r2SCAN run on SnZrNi₂ (space group Fm3̄m) finished: ΔHf = -0.49 eV/atom
VASP (PBEsol with hybrid band edges) run on 10^20.46 cm⁻³ Nb-doped WS₂ from growth at 1100 °C and anion share 0.85 finished: log₁₀(p/cm⁻³) = 20.46, chemical-potential supersaturation = -0.0526 eV
PBE run on RuB (space group P63/mmc), (10-12) surface finished: surface formation energy = 2.07 J m⁻²
VASP (PBEsol) run on ZnTe, doped with 10^20.2 cm⁻³ P, grown at 400 °C with anion share 0.3 finished: log₁₀(p/cm⁻³) = 20.20, chemical-potential supersaturation = 0.340 eV
r2SCAN run on Ru₂Mg₃La (space group P6/mmm) finished: ΔHf = 0.07 eV/atom
r2SCAN+rVV10 run on Zn4B6O12S (space group I-43m) finished: volume = 9.6 Å3/atom; vs expt.: volume 9.68 Å³/atom (140 K, diffraction)
r2SCAN run on SnPt₂Tm (space group P6₃/mmc) (remark: 4f levels left out) finished: calculated energy gap = 0.00 eV
VASP (PBEsol with hybrid band edges) run on CuGaSe2, doped with 10^18 cm⁻³ Na, grown at 575 °C with anion share 0.9 and copper share 0.2 finished: log₁₀(p/cm⁻³) = 17.01, acceptor ionization energy = 0.0408 eV, log10 of the compensating charge concentration in cm⁻³ = 20.51, chemical-potential supersaturation = -0.215 eV
r2SCAN run on CuLuS₂ (space group P3m1) finished: volume = 19.4 Å3/atom; vs expt.: CuLuS2 (Pnma): volume 20.06 Å³/atom (diffraction)
RPBE run on (010) ZrGeSi surface (space group Cmcm) finished: adsorption energy of atomic hydrogen at the GGA-RPBE level = 0.30 eV, adsorption energy of atomic nitrogen at the GGA-RPBE level = 0.03 eV, hydrogen adsorption energy minus nitrogen adsorption energy calculated with the RPBE functional = 0.28 eV
r2SCAN run on NiNdBN (space group P4/nmm) (remark: 4f levels left out) finished: calculated energy gap = 0.00 eV
r2SCAN+rVV10 run on ZrGdSb (space group I4/mmm) finished: volume = 25.6 Å3/atom